r2SCAN+D3(BJ) run on NbZnI4 (space group C2/m) (remark: without LO-TO splitting) finished: highest-frequency Γ mode without LO–TO splitting = 214 cm⁻¹
DFT-PBEsol run on NbV2Pd3 (space group P4/mmm) (remark: without LO-TO splitting) finished: highest-frequency Γ mode without LO–TO splitting = 276 cm⁻¹
PET-OMat-S (machine-learned potential) run on HgCd3Se4 (space group P-43m), on the lattice of HgZn3Se4 (remark: without LO-TO splitting) finished: highest-frequency Γ mode without LO–TO splitting = 236 cm⁻¹
DFT (LDA) run on Si3Sb4 (space group No. 227) (remark: without LO-TO splitting) finished: highest-frequency Γ mode without LO–TO splitting = 305 cm⁻¹
DFT-PBEsol run on zinc-blende BeS (space group F-43m), -1.5% biaxial strain in the (111) plane (remark: without LO-TO splitting) finished: highest-frequency Γ mode without LO–TO splitting = 600 cm⁻¹
hybrid DFT (HSE06) run on Sc3Bi2Se (space group No. 71) (remark: without LO-TO splitting) finished: highest-frequency Γ mode without LO–TO splitting = 226 cm⁻¹
DFT-PBEsol run on Ba2CoAgC (space group No. 123) (remark: without LO-TO splitting) finished: highest-frequency Γ mode without LO–TO splitting = 685 cm⁻¹
PET-MAD-S 1.6 (machine-learned potential) run on Cd2Zn2S3Se (space group No. 25) (remark: without LO-TO splitting) finished: highest-frequency Γ mode without LO–TO splitting = 310 cm⁻¹
MACE-MPA-0 (machine-learned potential) run on Cs2B2ZrO6 (space group No. 166) (remark: without LO-TO splitting) finished: highest-frequency Γ mode without LO–TO splitting = 1128 cm⁻¹
DFT-PBEsol run on NaAg2InCl6 (space group No. 146) (remark: without LO-TO splitting) finished: highest-frequency Γ mode without LO–TO splitting = 264 cm⁻¹
SevenNet-l3i5 (machine-learned potential) run on HfNb2TiN2 (space group No. 6) (remark: without LO-TO splitting) finished: highest-frequency Γ mode without LO–TO splitting = 556 cm⁻¹
PET-MAD-S 1.6 (machine-learned potential) run on Au5Cu (space group No. 123) (remark: without LO-TO splitting) finished: highest-frequency Γ mode without LO–TO splitting = 181 cm⁻¹
EAM (force field) run on TiAgAl5 (space group P4/mmm) (remark: without LO-TO splitting) finished: highest-frequency Γ mode without LO–TO splitting = 289 cm⁻¹
r2SCAN+D3(BJ) run on Bi3S3O2 (space group No. 139) (remark: without LO-TO splitting) finished: highest-frequency Γ mode without LO–TO splitting = 531 cm⁻¹
DFT-PBEsol run on Be2Ge2P3Bi (space group No. 5) (remark: without LO-TO splitting) finished: highest-frequency Γ mode without LO–TO splitting = 597 cm⁻¹
DFT (LDA) run on CdGePAs (space group No. 24) (remark: without LO-TO splitting) finished: highest-frequency Γ mode without LO–TO splitting = 357 cm⁻¹
MACE-MPA-0 (machine-learned potential) run on La4Ag2O (space group No. 139) (remark: without LO-TO splitting) finished: highest-frequency Γ mode without LO–TO splitting = 218 cm⁻¹
DFT (r2SCAN) run on Zr4CN3 (space group No. 47) (remark: without LO-TO splitting) finished: highest-frequency Γ mode without LO–TO splitting = 575 cm⁻¹
PET-OMAD-S (machine-learned potential) run on Ag2Pt5Cu (space group No. 139) (remark: without LO-TO splitting) finished: highest-frequency Γ mode without LO–TO splitting = 219 cm⁻¹
hybrid DFT (HSE06) run on LiAgGa2S4 (space group I-42m), -1.2% biaxial strain in the (001) plane (remark: without LO-TO splitting) finished: highest-frequency Γ mode without LO–TO splitting = 384 cm⁻¹
DFT (r2SCAN) run on Rb2TlI3 (space group Immm) (remark: without LO-TO splitting) finished: highest-frequency Γ mode without LO–TO splitting = 88 cm⁻¹
PBE0 run on NaYRuH6 (space group No. 216) (remark: without LO-TO splitting) finished: highest-frequency Γ mode without LO–TO splitting = 1892 cm⁻¹
MACE-MPA-0 (machine-learned potential) run on MgHg4STe4 (space group No. 119), +1.5% biaxial strain in the (001) plane, other dimensions held (remark: without LO-TO splitting) finished: highest-frequency Γ mode without LO–TO splitting = 231 cm⁻¹
MACE-MPA-0 (machine-learned potential) run on InAl4N5 (space group I-4m2) (remark: without LO-TO splitting) finished: highest-frequency Γ mode without LO–TO splitting = 811 cm⁻¹
DFT (r2SCAN) run on PbCd5Se6 (space group No. 12) (remark: without LO-TO splitting) finished: highest-frequency Γ mode without LO–TO splitting = 168 cm⁻¹
hybrid DFT (HSE06) run on TaNiAs (space group No. 194) (remark: without LO-TO splitting) finished: highest-frequency Γ mode without LO–TO splitting = 359 cm⁻¹
DFT-PBEsol run on GaHI (space group No. 71) (remark: without LO-TO splitting) finished: highest-frequency Γ mode without LO–TO splitting = 4150 cm⁻¹
PET-MAD-S 1.6 (machine-learned potential) run on ordered Cd0.25Hg0.75Te (space group No. 38), +3.6% shear strain between [001] and [100] (remark: without LO-TO splitting) finished: highest-frequency Γ mode without LO–TO splitting = 141 cm⁻¹
PET-OMAD-S (machine-learned potential) run on H-LaBO3 (space group No. 11) (remark: without LO-TO splitting) finished: highest-frequency Γ mode without LO–TO splitting = 1222 cm⁻¹
PET-OMat-S (machine-learned potential) run on InB4P4Sb (space group No. 82) (remark: without LO-TO splitting) finished: highest-frequency Γ mode without LO–TO splitting = 689 cm⁻¹
hybrid DFT (HSE06) run on SrN6 (space group No. 70) (remark: without LO-TO splitting) finished: highest-frequency Γ mode without LO–TO splitting = 2223 cm⁻¹
hybrid DFT (HSE06) run on 3R-AgInO2, -2% uniaxial strain along [11-20] (remark: without LO-TO splitting) finished: highest-frequency Γ mode without LO–TO splitting = 620 cm⁻¹; vs measured: unstrained AgInO2 (3-layer polytype, R-3m): highest zone-centre phonon 614 cm⁻¹ (powder, Raman)